Q: What does DFT-r2SCAN give for intermetallic VNb$_5$ [Cmmm] (at 7.5 GPa)?
A: The density of states within about 0.2 eV of the Fermi level is 1.471 states/eV per atom.

Q: What does SCAN+rVV10 give for the strontium tin lead silicide Sr$_2$SnPbSi [Pm] (+2.4% biaxial strain in the (010) plane, other dimensions held)?
A: The density of states within about 0.2 eV of the Fermi level is 0.443 states/eV per atom.

Task: estimate the OFR2 result for intermetallic CaAgLaGa [F-43m].
Answer: density of states within about 0.2 eV of the Fermi level 0.629 states/eV per atom and mean Fermi velocity 4.433 10⁵ m/s

Q: What does DFT (LDA) give for Ti$_4$PAsBiSb [P2/m] (+3% biaxial strain in the (001) plane, other dimensions held)?
A: The density of states within about 0.2 eV of the Fermi level is 0.699 states/eV per atom.

Q: What does r2SCAN+rVV10 give for intermetallic FeAu$_5$ [Cmmm] (on the lattice of PdAu5)?
A: The density of states within about 0.2 eV of the Fermi level is 0.443 states/eV per atom, the spin polarisation near the Fermi level is -42.38 % and the largest spin moment on one atom is 3.420 μB.

Task: estimate the DFT-r2SCAN result for V4CoZn [P4/mmm].
Answer: density of states within about 0.2 eV of the Fermi level 1.076 states/eV per atom

Task: estimate the HISS result for Hf3TaCN3 [Pmm2] (remark: doubtful: the k-mesh, or the interpolation on it, may be too coarse).
Answer: density of states within about 0.2 eV of the Fermi level 0.228 states/eV per atom

Q: What does DFT-PBEsol give for intermetallic PdPtIn$_2$ [Fm-3m] (on the lattice of PdNiIn2)?
A: The density of states within about 0.2 eV of the Fermi level is 0.312 states/eV per atom and the mean Fermi velocity is 10.99 10⁵ m/s.

Q: What does mBEEF give for intermetallic TiTa$_2$Mo$_5$ [I4/mmm] (remark: doubtful: the average over energy may be far from the value at the Fermi level itself, and can even change the other way)?
A: The density of states within about 0.2 eV of the Fermi level is 0.716 states/eV per atom.

Q: What does DFT-r2SCAN give for Tl$_2$Au$_2$Se$_3$S [Amm2] (+2.4% uniaxial strain along [010], other dimensions held)?
A: The density of states within about 0.2 eV of the Fermi level is 0.035 states/eV per atom, the energy relative to the unstrained cell is 1.641 meV/atom and the uniaxial stress, positive in tension is 0.804 GPa.

Task: estimate the HSEsol result for ordered Hf$_{0.5}$Zr$_{0.5}$Co$_2$ [F-43m].
Answer: density of states within about 0.2 eV of the Fermi level 0.823 states/eV per atom

Q: What does DFT-r2SCAN give for Ta$_2$W$_2$CN$_3$ [P3m1]?
A: The density of states within about 0.2 eV of the Fermi level is 0.243 states/eV per atom.

Q: What does AM05+SOC give for D022 VPd$_3$ [I4/mmm] (+2% biaxial strain in the (001) plane, other dimensions held)?
A: The density of states within about 0.2 eV of the Fermi level is 0.906 states/eV per atom, the largest spin moment on one atom is 0.611 μB and the largest orbital moment on one atom, in size is 0.008 μB.

Task: estimate the WC result for the zinc lanthanum silicide Zn$_2$LaSi$_2$ [P4/mmm].
Answer: density of states within about 0.2 eV of the Fermi level 0.312 states/eV per atom

Task: estimate the DFT-HSE06 result for intermetallic Mg$_6$CuAg [I4/mmm].
Answer: density of states within about 0.2 eV of the Fermi level 0.286 states/eV per atom

Q: What does r2SCAN+D3(BJ)-ATM+SOC give for rock salt HfN [Fm-3m] (+2% biaxial strain in the (111) plane, other dimensions held)?
A: The density of states within about 0.2 eV of the Fermi level is 0.299 states/eV per atom, the mean Fermi velocity is 10.74 10⁵ m/s, the Drude plasma energy (mean over directions) is 8.920 eV, the Drude plasma energy (in the basal plane) is 8.919 eV, the Drude plasma energy (along c) is 8.923 eV and the resistivity times mean free path, ρλ (mean over directions) is 7.028 10⁻¹⁶ Ω m².
Measurements on HfN (Fm-3m) find a plasma energy of 7.3 eV (film, 295 K, Drude-Lorentz fit to published optical spectra) and a plasma energy of 8.09 eV (film, 295 K, Drude-Lorentz fit to published optical spectra).

Task: estimate the rVV10 result for Au2Ag3 [R-3m].
Answer: density of states within about 0.2 eV of the Fermi level 0.274 states/eV per atom

Task: estimate the mBEEF result for Au5Ag [P-6m2].
Answer: density of states within about 0.2 eV of the Fermi level 0.283 states/eV per atom

Q: What does LAK give for L12 Pt$_3$Ag (+2% uniaxial strain along [110])?
A: The density of states within about 0.2 eV of the Fermi level is 0.941 states/eV per atom, the mean Fermi velocity is 4.032 10⁵ m/s, the energy relative to the unstrained cell is 2.171 meV/atom and the uniaxial stress, positive in tension is 1.977 GPa.

Q: What does DFT (LDA) give for Hf2NbGa [P4/mmm]?
A: The density of states within about 0.2 eV of the Fermi level is 0.958 states/eV per atom and the mean Fermi velocity is 3.618 10⁵ m/s.

Q: What does DFT-PBEsol give for intermetallic NiPtAl$_2$ [P4/mmm]?
A: The density of states within about 0.2 eV of the Fermi level is 0.419 states/eV per atom and the mean Fermi velocity is 6.543 10⁵ m/s.

Q: What does rev-vdW-DF2 give for WC-type RuB (+3.6% biaxial strain in the (11-20) plane, other dimensions held)?
A: The density of states within about 0.2 eV of the Fermi level is 0.308 states/eV per atom, the mean Fermi velocity is 6.017 10⁵ m/s, the energy relative to the unstrained cell is 59.47 meV/atom and the mean in-plane stress, positive in tension is 23.85 GPa.

Q: What does LDA (VWN) give for intermetallic SmIr$_2$Sn$_2$ [I4/mmm]?
A: The density of states within about 0.2 eV of the Fermi level is 3.138 states/eV per atom, the spin polarisation near the Fermi level is 88.26 % and the largest spin moment on one atom is 5.634 μB.

Q: What does rev-vdW-DF2 give for the calcium copper oxide CaCuO$_2$ [P4/mmm] (+2% uniaxial strain along [100], other dimensions held)?
A: The density of states within about 0.2 eV of the Fermi level is 0.186 states/eV per atom, the mean Fermi velocity is 6.487 10⁵ m/s, the energy relative to the unstrained cell is 4.217 meV/atom and the uniaxial stress, positive in tension is 5.462 GPa.